Computed values

- alpha-Ti, biaxially strained by -1% in the (0001) plane: GFN1-xTB (tight binding) strain energy per atom 3.060 meV/atom, mean in-plane stress σ∥ (positive = tensile) -2.771 GPa
- YSc3InN5 in R3m, No. 160: r²SCAN minimum optical phonon frequency ω_min at the Γ point (imaginary modes negative) 90.94 cm-1, direction-averaged optical dielectric constant 8.906, static refractive index n(0) averaged over directions 2.984
- Mg2SnGeO6 in R3, No. 146: PBEsol volume 10.4 Å^3/atom
- Mg2Zn2SeTe3 in Pmm2, No. 25, +5.4% shear deformation between [001] and [010]: PBE computed minimum vertical band gap 1.255 eV
- AlNbO4 in P-4m2, No. 115: LAK (remark: doubtful) me* 0.83 m0
- Hf2PtNiGe2 in P-4m2, No. 115: PBE computed minimum vertical band gap 0.607 eV
- GeSi2O6 in C222, No. 21, biaxially strained by +1.2% in the (100) plane: r²SCAN longest O–X distance (X = first-shell neighbor) 1.729 Å, relative change in the (100) interplanar spacing -1.175 %
- Mo3Pd in Pm-3m, No. 221, keeping the Mo3Ni lattice: PBEsol electronic density of states near the Fermi level (within about 0.2 eV) 0.765 states/eV per atom, Hill-averaged shear modulus GH 133.6 GPa, Hill Young's modulus EH 355.9 GPa, elastic stiffness constant C11 445.5 GPa, elastic stiffness constant C12 308.8 GPa, elastic stiffness constant C44 208.6 GPa
- PdPt3Ge2Si2 in Pm: PBE average of the 10 shortest interatomic distances from the Pt site 2.732 Å
- W2Mo2S7Se in Pm, No. 6, uniaxial strain ∥ [010]: -3%: PBE+D3(BJ) volume 17.3 Å^3/atom
- In4GaAlAs6 in Cm, No. 8, P = 3 GPa: LDA computed minimum vertical band gap 0.246 eV
- BaPbTi2O6 in Pmm2, No. 25, biaxially strained by -1.5% in the (001) plane: PBE computed minimum vertical band gap 2.297 eV
- Ti2Pt2SiGe in P-4m2, -3.6% uniaxial strain along [100]: PBEsol minimum optical phonon frequency ω_min at the Γ point (imaginary modes negative) 111.7 cm-1
- Ge2SSe, sheet, +1% biaxial strain in its plane: PBE (remark: doubtful: it relaxed to a cell whose proportions differ from the given one's by over 8%) computed minimum vertical band gap 1.601 eV
- WGe2 in I4/mmm: r²SCAN+D3(BJ) D_calc 12.26 g/cm^3, mean NN distance 2.663 Å, a 3.308 Å, c-axis length 8.145 Å, average of the 4 shortest interatomic distances from the Ge site 2.679 Å [experiment: density 12.1 g/cm³ (MoSi2 type, X-ray density, Ge-rich limit of homogeneity range, X-ray powder diffraction), a = 3.337, c = 8.276 Å (MoSi2 type, W-rich limit of homogeneity range, quenched from 77 kbar synthesis, X-ray powder diffraction)]
- m-HfO2, (001) in-plane biaxial strain of +4.5%, no out-of-plane cell relaxation: PBEsol computed minimum vertical band gap 3.983 eV [experiment: unstrained HfO2 (monoclinic, P21/c): smallest direct gap 5.61 eV (powder, 300 K, diffuse reflectance)]